Calculated properties

AsBiCu2Mn2 [P4mm, no. 99] was studied in SevenNet-l3i5 (machine-learned potential), where its formation energy from the elements equals 0.14 eV per atom. ordered Sn0.5Ge0.5Se0.875Te0.125 [Pm, no. 6] (uniaxial [100] strain of +3%) was studied in rVV10, where its V/N equals 28.0 Å³ per atom. IPZr [P3m1, no. 156] was studied in PET-MAD-S 1.6+D3(BJ) (machine-learned potential), where its min. optical phonon freq. at Γ (imag. as negative) equals 95.52 cm-1. ordered Sb0.5P1.5Ga [I-4m2, no. 119] was studied in DFT-r2SCAN, where its theoretical electronic band gap equals 0.00 eV. Within GW (G₀W₀@LDA), ordered In0.5Al0.5P0.5As0.5 [P3m1, no. 156] ((0001) in-plane biaxial strain of -2.4%) is found to have a theoretical electronic band gap of 0.81 eV. Within r2SCAN+D3(BJ), hexagonal GeO2 (remark: doubtful: it includes the strain energy of another functional's geometry) is found to have a formation energy from the elements of -1.74 eV per atom. When it is measured, the formation enthalpy is -131.7 kcal/mol (quartz type). Within MACE-MPA-0 (machine-learned potential), a nanosheet of CdSeSiTe2 (uniaxially strained in-plane by -0.5%, normal to a shortest lattice vector) is found to have an E_strain of -1.466 meV per atom and a σ_2D (uniaxial, tensile positive) of -0.390 N/m. Within DFT-r2SCAN, GaRhTi2 [Pmmm, no. 47] is found to have a theoretical electronic band gap of 0.00 eV. Within rigid-ion Morse (force field), TiSi2O6 [C222] is found to have a V/N of 15.5 Å³ per atom. ordered W0.5Mo0.5S1.5Se0.5 [Cm, no. 8] was studied in PBE+D3(BJ), where its min. optical phonon freq. at Γ (imag. as negative) equals 134.1 cm-1, its average high-frequency dielectric constant equals 12.77 and its static refractive index n(0) averaged over directions equals 3.573. Within SevenNet-l3i5 (machine-learned potential), SnSrHf2O6 [Amm2] is found to have a V/N of 14.4 Å³ per atom. Within DFT-HSE06, SbBiSe2Te [R3m] (remark: doubtful: the step to a band edge, which was taken from another method's bands, may not hold here) is found to have a theoretical direct band gap of 0.182 eV. Experiment gives SbBiSe2Te (tetradymite solid solution, R-3m) a band gap of 0.3 eV (77 K, scanning tunneling spectroscopy).